DFT results

Within r2SCAN, Hf2OsRhP2 [P21/m] is found to have a net spin moment of 0.00 μ_B/atom.
S2O3Cl4 [P1] (treated as non-magnetic) was studied in r2SCAN+D4, where its formation energy per atom equals -0.71 eV/atom.
VMn2Si6 [C222] was studied in r2SCAN, where its net spin moment equals 0.00 μ_B/atom.
SrZnOS [P63mc] was studied in PBE, where its volume equals 19.6 Å³ per atom.
RaMg2As2 [P-3m1] was studied in r2SCAN, where its theoretical density equals 5.01 g/cm^3, its E_hull (compound itself excluded from the hull) equals -106 meV/atom and its energy of cohesion equals 3.21 eV/atom.
Within r2SCAN+rVV10, Pb3Bi2Sn3S9 [R3m] is found to have a theoretical Eg of 0.35 eV.
Hf2TaB4N [P63/mmc] was studied in r2SCAN, where its theoretical density equals 12.34 g/cm^3, its E_hull (compound itself excluded from the hull) equals 41 meV/atom, its energy of cohesion equals 7.43 eV/atom and its electronic DOS g(EF) equals 0.11 per eV per atom.
SrIrIn4 [Fmmm] (treated as non-magnetic) was studied in r2SCAN, where its formation energy per atom equals -0.34 eV/atom.
Experimentally, CsCdCl3 (P63/mmc) has an optical gap of 4.75 eV (optical absorption). Within HSE06, cubic perovskite CsCdCl3 is found to have a theoretical Eg of 3.14 eV.
Eu2IrPt [Amm2] was studied in r2SCAN, where its theoretical density equals 12.11 g/cm^3, its E_hull (compound itself excluded from the hull) equals 158 meV/atom, its energy of cohesion equals 4.95 eV/atom and its electronic DOS g(EF) equals 1.42 per eV per atom.
In the lab, LaCoO3 (phase not stated) shows a saturation moment per atom of 0.14 μB (epitaxial film under tensile strain). Within r2SCAN, LaCoO3 [P-1] is found to have a net spin moment of 0.40 μ_B/atom.
LaBiOSe2 [R-3m] was studied in r2SCAN+rVV10, where its net spin moment equals 0.00 μ_B/atom.